Simulation summary

Formula  Space group  Method  Remark  Volume [Å³/atom]  lab value
Ca2 Hf1 O6 Pb1  P2₁/c  HSE06  -  13.1  -
In3 Pt4 Sc1  C2/m  PBEsol  -  17.6  -
ordered Pd₅AuSb₀.₅As₀.₅  I4/mmm  PBEsol  -  16.1  -
Sb3Te2  R-3m  PET-OMat-S (machine-learned potential)  doubtful: it relaxed to a cell whose proportions differ from the given one's by over 8%  32.3  -
Ag1 Cu1 Mg1 S4 Ti1  I4̄  r²SCAN  -  21.0  -
Br4 Cl1 Cs2 Hf1 I1  I4mm  PET-OMat-S+D3(BJ) (machine-learned potential)  -  36.9  -
Hf5 Se8  C2/m  r²SCAN  -  23.4  -
La4Al3FeC4N4  I-42m  r²SCAN  -  13.2  -
ordered Ga₀.₅Al₀.₂₅In₀.₂₅As₀.₇₅Sb₀.₂₅  Cm  PET-MAD-S 1.6 (machine-learned potential)  -  25.7  -
Ba6 Ir1 O2  C2/m  r²SCAN  -  45.1  -
Ga2 In1 N6 Y3  Amm2  PET-OMat-S (machine-learned potential)  -  15.2  -
BaCaBiBr  R-3m  HSE06  -  39.9  -
Ni4 O5 Zn1  Immm  PBEsol  not the ground state; doubtful  9.0  -
Ni1 Pt3 Ta8  P422  PBEsol  -  16.8  -
Ca2MgZnN  P4/mmm  HSE12s  -  20.7  -
Co2 Ge1 Hf1 Si1  Cmcm  N12  -  13.4  -
Mn4RhAu3Sb4  P-43m  SevenNet-l3i5 (machine-learned potential)  -  21.5  -
Fe1 Hf4 Pt1  P4/mcc  r²SCAN  -  19.0  -
Ag1 Bi1 Sr1  F4̄3m  PBEsol  -  29.4  Ag1 Bi1 Sr1 (P63/mmc): volume 29.10 Å³/atom (diffraction)
K2ZrCl4Br2  I4/m  r²SCAN  -  30.0  -
Al12 Ni1  Im3̄  EAM (force field)  -  17.6  -
ordered ZnS₀.₇₅Te₀.₂₅  I4̄2m  PBEsol  -  21.1  -
TlCO₂H  Pnna  PBEsol  -  15.7  -
CrAl12  Im-3  r²SCAN  -  15.9  -